Simulation summary

Pt₂Ag₆Ta in Immm, #71 was studied in PBEsol, where its V/N equals 16.4 Å^3/atom.
Co₆Ti₅Sc in Immm, #71 was studied in PBEsol, where its V/N equals 13.0 Å^3/atom.
C in Fd-3m, #227 was studied in r2SCAN, where its V/N equals 5.7 Å^3/atom. Experiment gives it a volume of 5.67 Å³/atom (323 K, diffraction).
Within r2SCAN, SnPb₄S₅ in C2/m, #12 is found to have a V/N of 26.2 Å^3/atom.
Within PBEsol, Sn₂Pb₃Se₂Te₃ in C2/m, #12 is found to have a V/N of 30.2 Å^3/atom.
CaYAl2Si2 in C2/m was studied in SevenNet-0 (machine-learned potential), where its V/N equals 21.3 Å^3/atom.
ordered Li₂BeSn₀.₅Ge₀.₅ in P-4m2, #115 was studied in TM, where its V/N equals 13.0 Å^3/atom.
AlFe₃ in Immm, #71 was studied in HSE06 (remark: doubtful: it relaxed to a cell whose proportions differ from the given one's by over 8%), where its V/N equals 12.6 Å^3/atom.
Ca₆SeTe₅ in C2/m, #12 was studied in MACE-MPA-0 (machine-learned potential), where its V/N equals 31.7 Å^3/atom.
Within r2SCAN, InBP2 in R3m is found to have a V/N of 18.3 Å^3/atom.
Within SevenNet-l3i5 (machine-learned potential), PtLaGe₃ in I4mm, #107 is found to have a V/N of 20.7 Å^3/atom.
W₅Ta in C2/m, #12 was studied in PBEsol, where its V/N equals 15.9 Å^3/atom.
Within PBEsol, PbCa₄Te₅ in I4/mmm, #139 is found to have a V/N of 31.7 Å^3/atom.
Within PET-OMat-S (machine-learned potential), GaCu₂AuMg₄ in C2/m, #12 is found to have a V/N of 16.9 Å^3/atom.
Within PET-MAD-S 1.6 (machine-learned potential), BiAg₄Ba₂As₃ in P-4m2, #115 is found to have a V/N of 24.9 Å^3/atom.
Within PBEsol, zinc-blende AlAs in F-43m, #216 is found to have a V/N of 22.9 Å^3/atom. As measured, it has a volume of 22.67 Å³/atom (diffraction).